crystal  symmetry  system  method  remark  result  observed
Mg2BrI3  Pm  sheet, 2 layers  rVV10  -  directional harmonic mean hole mass ⟨1/mh*⟩⁻¹ 0.530 mₑ  -
monoclinic ordered CsI0.5Br1.5  Cm  -  WC  doubtful  directional harmonic mean hole mass ⟨1/mh*⟩⁻¹ 1.812 mₑ  -
trigonal BiBrPo  P3m1  freestanding sheet, number of layers: 1  r2SCAN+D3(BJ)  doubtful  directional harmonic mean hole mass ⟨1/mh*⟩⁻¹ 0.501 mₑ  -
tetragonal Al5LiS4Se4  P-42m  -  PBEsol  -  directional harmonic mean hole mass ⟨1/mh*⟩⁻¹ 1.352 mₑ  -
monoclinic Pb7Se6Te  C2/m  -  r2SCAN  -  directional harmonic mean hole mass ⟨1/mh*⟩⁻¹ 0.137 mₑ  -
monoclinic AsO6SbSr2  C2/m  -  PBEsol+D3  doubtful  directional harmonic mean hole mass ⟨1/mh*⟩⁻¹ 0.844 mₑ  -
monoclinic CSe3Tl2  C2/c  -  mBEEF  doubtful  directional harmonic mean hole mass ⟨1/mh*⟩⁻¹ 1.104 mₑ  -
monoclinic Mg5Se6Sr  C2/m  -  GLLB-SC  -  directional harmonic mean hole mass ⟨1/mh*⟩⁻¹ 0.463 mₑ  -
orthorhombic As2Zn  Pna2_1  -  PBEsol  -  directional harmonic mean hole mass ⟨1/mh*⟩⁻¹ 0.420 mₑ; median optical transition energy 3.369 eV  As2Zn (P21/c): hole mass = 0.89 m_e (analysis of exciton-polariton optical spectra)
tetragonal Se2Si  P-4m2  freestanding sheet, 3 layers thick  LDA (VWN)  -  directional harmonic mean hole mass ⟨1/mh*⟩⁻¹ 0.505 mₑ  -
K2InGaTe4  I-4  -  r2SCAN  -  directional harmonic mean hole mass ⟨1/mh*⟩⁻¹ 0.490 mₑ  -
rhombohedral LiNa5O6  R32  -  PBEsol  -  directional harmonic mean hole mass ⟨1/mh*⟩⁻¹ 2.905 mₑ; max. Γ phonon freq. (computed cell) 768.2 cm^-1  -
orthorhombic MgS2SeZn2  Imm2  -  SOGGA  -  directional harmonic mean hole mass ⟨1/mh*⟩⁻¹ 0.441 mₑ; Hill shear modulus 23.88 GPa; E_Hill 64.13 GPa; Poisson's ratio νH in the Hill approximation 0.343; polycrystalline longitudinal sound velocity 5.060 km s⁻¹  -
orthorhombic ordered Ba0.5Sr1.5ZrS2Te2  Amm2  -  r2SCAN  doubtful: the gap is so narrow that the bands may be inverted  directional harmonic mean hole mass ⟨1/mh*⟩⁻¹ 0.333 mₑ  -
monoclinic Mg6S5Se  C2/m  -  LDA  doubtful  directional harmonic mean hole mass ⟨1/mh*⟩⁻¹ 0.477 mₑ  -
MgSnAt4  C2/m  -  r2SCAN+rVV10  -  directional harmonic mean hole mass ⟨1/mh*⟩⁻¹ 0.555 mₑ  -